Computed values

formula, system, experiment, theory, atomic volume [Å^3/atom]
hexagonal perovskite Ba5Ta4O15, under uniaxial strain of -0.8% in the [1-100] direction, unstrained Ba5Ta4O15 (P-3m1): volume = 14.23 Å³/atom (diffraction), DFT (PBEsol), 14.0